Simulation summary

MgCd2BeS4 in Pm; DFT-PBEsol; static dielectric constant: 8.7
MgAl2GeN4 in I-42m; SevenNet-0 (machine-learned potential); elastic constant C44: 131.3 GPa; Poisson's ratio (Hill average): 0.279; longitudinal speed of sound in a polycrystal: 8.710 km/s; transverse speed of sound in a polycrystal: 4.822 km/s; elastic Debye temperature: 712.5 K
Nb3Au in Pm-3n, (110) biaxial strain, ε = +0.5%; DFT-PBEsol; volume: 17.4 Å³/atom [lab value: unstrained Nb3Au (Pm-3n): volume 17.66 Å³/atom (diffraction)]
Nb4InC2P in P-6m2; PET-MAD-S 1.6 (machine-learned potential); volume: 14.8 Å³/atom
Sn5GeSi4C2 in Cm, +1% biaxial strain in the (001) plane; DFT-r2SCAN; lowest optical phonon at the zone centre (negative if imaginary): 64.98 cm⁻¹
HfRuTe in F-43m; PET-MAD-S 1.6 (machine-learned potential); longitudinal speed of sound in a polycrystal: 4.394 km/s; transverse speed of sound in a polycrystal: 2.172 km/s; elastic Debye temperature: 265.1 K
LiGaSeS in I212121, (001) biaxial strain, ε = +0.75%; HSEsol; lowest optical phonon at the zone centre (negative if imaginary): 89.41 cm⁻¹
YCu2GeAs in I4mm; DFT (LDA) (remark: doubtful: it includes the strain energy of another functional's geometry); formation energy: -0.53 eV/atom